DFT results

According to DFT (PBE), TlBiSe2 (space group R-3m) has a density of 7.69 g/cm³, an energy above competing phases of -66 meV/atom and a cohesive energy of 2.89 eV/atom.
According to r2SCAN+rVV10, LiHo(CN2)2 (space group C2/m) (remark: 4f levels left out) has a computed band gap of 3.60 eV.
At the r2SCAN meta-GGA level, V₂RhIr intermetallic (space group Pmmm, no. 47) shows a volume of 13.5 Å³/atom.
At the r2SCAN meta-GGA level, the sodium platinum sulfide Na₂Pt₃S₄ (space group Fmmm, no. 69) shows a density of 6.65 g/cm³, an energy above competing phases of 132 meV/atom and a cohesive energy of 4.13 eV/atom.
According to PBEsol+DMFT at 600 K, paramagnetic, I₃KrMo (space group P6₃/mmc, no. 194) (double counting: following, kelvin: 600) has a paramagnet's gap by DMFT of 0.0 eV, a paramagnet's largest lasting local moment along one axis by DMFT of 2.4 μB and a largest instantaneous local moment along one axis by DMFT of 2.75 μB.
According to PBEsol, at 300 K with vibrations, calcite-type BLuO₃ has a volume at 300 K with vibrations by PBEsol of 11.27 Å³ per atom. Experimentally, BLuO3 (R-3c) has a volume of 11.31 Å³/atom (diffraction).
According to r2SCAN+rVV10, the hafnium tin nitride Hf₃SnN (space group Pm3̄m, no. 221) has a volume of 17.6 Å³/atom.
At the r2SCAN meta-GGA level, orthorhombic InO₄V shows a computed least direct gap of 3.60 eV.
According to r2SCAN meta-GGA, the lanthanum beryllium titanium oxide La₂Be₂TiO₇ (space group C2/c, no. 15) has a net moment of 0.00 μB/atom.
According to HSE06 hybrid DFT, TlCuAu2S2 (space group Cmce) has a computed band gap of 2.22 eV.
According to r2SCAN meta-GGA, the cesium copper iron sulfide CsCuFe₂S₄ (space group Cm, no. 8) has a volume of 28.0 Å³/atom.
At the r2SCAN meta-GGA level, full-Heusler Fe₂GeMn shows a net moment of 0.00 μB/atom. When Fe2GeMn (alloy, P63/mmc) is measured, the saturation moment per atom is 1.275 μB (10 K, SQUID magnetometry up to 5 T).
According to r2SCAN meta-GGA, elpasolite Cs₂F₆NaSc (space group Fm3̄m, no. 225) (without spin polarization) has a volume of 17.2 Å³/atom.
At the r2SCAN+U level, the cobalt iron chloride Co₂FeCl₇ (space group P1, no. 1) shows a computed band gap of 1.61 eV.
At the HSE06 hybrid DFT level, AgFPbS (space group P6₃mc, no. 186) shows a computed band gap of 1.66 eV.
According to HSE06 hybrid DFT, BaSe3 (space group P-421m) has a net moment of 0.00 μB/atom.